First-principles data

optB88-vdW run on sodium bismuth oxide (NaBiO2) [P4mm] finished: formation energy = -1.43 eV atom⁻¹
MACE-MPA-0 (machine-learned potential) run on Ag3Li3Ga2 intermetallic [P-6m2] finished: formation energy = -0.21 eV atom⁻¹
SevenNet-0 (machine-learned potential) run on Ta2WRu9 [P4/mmm] finished: isotropic shear modulus μ (Hill approximation) = 42.24 GPa, Young's modulus (Voigt–Reuss–Hill average) = 120.7 GPa, elastic tensor component C11 = 332.7 GPa, elastic tensor component C12 = 253.2 GPa, elastic tensor component C13 = 264.1 GPa, elastic tensor component C33 = 316.3 GPa
DFT-LDA run on ferroelectric lithium niobate [R3c], biaxially strained by -0.5% in the (10-10) plane finished: E_strain = 0.431 meV/atom, average in-plane normal stress (+ tensile, − compressive) = -1.370 GPa
revPBE run on cadmium cobalt oxide (CdCo2O3) [P3m1] (remark: not the ground state) finished: highest spin magnetic moment among all atomic sites = 2.485 Bohr magnetons
r²SCAN run on Tl [P63/mmc], +1% biaxial strain in the (0001) plane finished: theoretical E_gap = 0.00 eV; vs expt.: unstrained Tl (P63/mmc): band gap 0 eV (a metal, no gap)
GGA-PBEsol run on TaN [P63/mmc] finished: density of states within about 0.2 eV of the Fermi energy = 0.251 states/eV per atom
GGA-PBEsol run on InSc2BN4 [Cm] finished: average volume per atom = 12.3 Å³/atom
DFT-LDA run on silver scandium telluride (AgScTe2) [P-4m2], at 1 GPa finished: theoretical min. direct gap = 1.579 eV
GGA-PBE run on TaNbO5 [Pmc21], -1.5% uniaxial strain along [010] finished: average volume per atom = 17.7 Å³/atom
CHGNet 0.3.0 (machine-learned potential) run on strontium zirconium tin oxide (Sr2ZrSnO6) [P4/mmm] finished: average volume per atom = 14.4 Å³/atom
HSE06@PBE run on CaZn2S2Te [Imm2] finished: theoretical E_gap = 1.35 eV
GGA-PBE run on ordered Ge1.5Si1.5N4 [C2], +1.2% axial strain in the [100] direction finished: lattice parameter a = 9.544 angstrom, lattice parameter b = 6.642 angstrom, length of lattice vector c = 6.661 angstrom, density ρ = 4.586 g/cc, mean distance to the closest neighbouring atom = 1.776 angstrom, shortest Ge–X distance (X in the first shell) = 1.848 angstrom
DFT-LDA run on Pt2Pd2GeV [Pmmm] (remark: doubtful: it includes the strain energy of another functional's geometry) finished: formation energy = -0.18 eV atom⁻¹
SevenNet-l3i5 (machine-learned potential) run on yttrium lead niobium oxide (YPb2NbO6) [P4/mmm] finished: formation energy = -2.08 eV atom⁻¹
PET-OMat-S (machine-learned potential) run on GaBP2 [P3m1], biaxially strained by -1.6% in the (0001) plane (remark: without LO-TO splitting) finished: highest phonon wavenumber at q = 0 (without LO–TO splitting) = 683 cm⁻¹
GGA-PBE run on tungsten chromium oxide (WCrO4) [Cmmm], +0.5% axial strain in the [001] direction finished: longest O bond length in the first coordination shell = 2.018 angstrom, average transverse strain = -0.149 %
GGA-PBEsol run on zincblende tin carbide [F-43m], at 12 GPa finished: theoretical min. direct gap = 1.040 eV
PW91 run on SnS2 (tin disulfide), free-standing 2D crystal, uniaxial ε = +1.6% along the shortest lattice translation finished: theoretical E_gap = 1.45 eV
SCAN run on In2Ga2SSe3 [P3m1], biaxially strained by +1% in the (0001) plane finished: electron band mass = 0.14 m0
revPBE run on Sr3MgPtO6 [R-3c], +1.6% uniaxial strain along [1-100] (remark: doubtful: the differences between the cells may be largely numerical noise or rounding) finished: harmonic average of the effective mass of holes over crystal directions = 1.759 m0
PET-OMat-S (machine-learned potential) run on AuCu3-type ScIn3 [Pm-3m], biaxially strained by -0.5% in the (111) plane finished: E_strain = 0.312 meV/atom, average in-plane normal stress (+ tensile, − compressive) = -0.421 GPa
SevenNet-l3i5 (machine-learned potential) run on CSi11 [P3m1] finished: elastic tensor component C44 = 46.55 GPa, Poisson's ratio (Voigt–Reuss–Hill average) = 0.287, theoretical Vickers hardness (H_v, empirical model) = 7.027 GPa, aggregate compressional wave velocity V_P = 8.128 km/s, polycrystalline transverse sound velocity = 4.440 km/s, Debye temperature from elastic constants = 554.3 K
HSE06@PBE run on Ta2O5 (tantalum pentoxide) [C2/m], biaxially strained by -0.5% in the (001) plane finished: theoretical E_gap = 3.90 eV; vs expt.: unstrained Ta2O5 (phase not stated): band gap 3.9 eV
GGA-PBEsol run on Be3MgS3Se [R3m] finished: electron band mass = 0.39 m0
GGA-PBE run on HfTiO4 [P-4m2] finished: lowest zone-center optical phonon frequency (negative if imaginary) = -133.6 cm⁻¹, mean clamped-ion dielectric constant = 6.624, static refractive index n(0) averaged over directions = 2.574, optical anisotropy Δn (n_e − n_o) = -0.328; vs expt.: HfTiO4 (orthorhombic, Pbcn): refractive index 2.08 (film, at 550 nm, as deposited, XPS Hf:Ti 0.48:0.52)
GGA-PBEsol run on ZnZrO3 (zinc zirconate) [Pm-3m], at 6 GPa finished: average volume per atom = 13.1 Å³/atom
GGA-PBEsol run on ordered In0.5Ga0.5O, free-standing 2D crystal (remark: doubtful) finished: ionization energy = 7.49 eV
r²SCAN run on sodium lanthanum zirconium oxide (NaLaZr2O6) [Pmma], Pmma-ordered, unlike-pair fraction 33% finished: ΔE relative to the Imm2 configuration = -27.14 meV/atom
PBE+U run on cesium europium iodide (CsEuI3) [P6_3/mmc] finished: lattice parameter a = 8.719 angstrom, length of lattice vector c = 8.060 angstrom
HSE06@PBE run on β-quartz silica, biaxially strained by +2.4% in the (0001) plane finished: theoretical min. direct gap = 7.700 eV; vs expt.: unstrained SiO2 (P42/mnm): optical gap 8.75 eV (single crystal, 290 K, optical absorption threshold)
GGA-PBEsol run on AuCo2Sn intermetallic [P-6m2] finished: net spin moment = 0.61 μB per atom